crystal & symmetry & functional & computed band-gap energy [eV] & measured \\
\hline
Na3Al3(PO4)4 & C2/c, monoclinic & DFT (r2SCAN) & 6.08 & - \\
B2 LaZn & - & DFT (r2SCAN) & 0.00 & band gap = 0 eV (B2, a metal, no gap) \\
molybdenum borosilicide (T2) & - & r2SCAN+rVV10 & 0.00 & band gap = 0 eV (a metal, no gap) \\
BaPt & Cmcm, orthorhombic & DFT (PBE) & 0.00 & - \\
barium metatantalate & P4/mmm, tetragonal & hybrid DFT (HSE06) & 3.66 & BaTa2O6 (orthorhombic): band gap = 4.1 eV \\
ordered CsI0.25Cl0.75 & Im-3m, cubic & DD-RSH-CAM with spin-orbit coupling & 7.10 & - \\
InGaTeO6 & P312, trigonal & DFT (r2SCAN) & 2.21 & - \\
LiAlAs2O7 & C2, monoclinic & DFT (r2SCAN) & 4.32 & - \\
AgPo2I & P21/c & hybrid DFT (HSE06) & 1.31 & - \\
Cs2ZnO2 & I4/mmm, tetragonal & hybrid DFT (HSE06) & 3.43 & - \\
Hg2BeF6 & C2/c, monoclinic & hybrid DFT (HSE06) & 3.64 & - \\
α-cadmium(II) sulfate & - & DD-r2SCANH with spin-orbit coupling & 7.37 & - \\
Cs2Li5Pt10 & Amm2 & DFT (PBE) & 0.00 & - \\
TlCuS & P4/nmm & HSE06+D3 & 0.64 & - \\
SrGa4 & I4/mmm, tetragonal & DFT (r2SCAN) & 0.00 & - \\
CoRhGe & Pnma, orthorhombic & DFT (r2SCAN) & 0.00 & - \\